Formula & Space group & Case & measured & Functional & Volume [Å³/atom] \\
\hline
tetragonal CrPt & #123 & - & - & optB86b-vdW & 13.4 \\
hcp tin & #194 & - & Sn (I41/amd): volume = 27.05 Å³/atom (diffraction) & TPSS & 26.9 \\
In3AsSb2 & F222 & - & - & DFT-PBEsol & 25.2 \\
orthorhombic Ti$_{2}$In & #63 & - & - & PET-OMat-S (machine-learned potential) & 18.6 \\
tetragonal TiCrMn & #107 & - & - & optB86b-vdW & 12.4 \\
orthorhombic In$_{4}$SeS & #38 & - & - & DFT (r2SCAN) & 25.8 \\
tetragonal TaTi & #129 & periodic 4/4 multilayer & - & DFT-PBEsol & 17.1 \\
MoWRhCo & Pmmm & 2 + 2 superlattice & - & DFT-PBEsol & 13.5 \\
orthorhombic BaSrCaMg & #25 & periodic 3/3 multilayer & - & MACE-MPA-0 (machine-learned potential) & 44.6 \\
Sr2LiCuP2 & Pmm2 & 1 + 1 superlattice & - & DFT (r2SCAN) & 21.6 \\
tetragonal CuHg$_{2}$BSe$_{4}$ & #82 & - & - & DFT (r2SCAN) & 22.5 \\
hexagonal Fe$_{2}$Co$_{2}$PtNi & #183 & periodic 1/1 multilayer & - & DFT (LDA) & 11.1 \\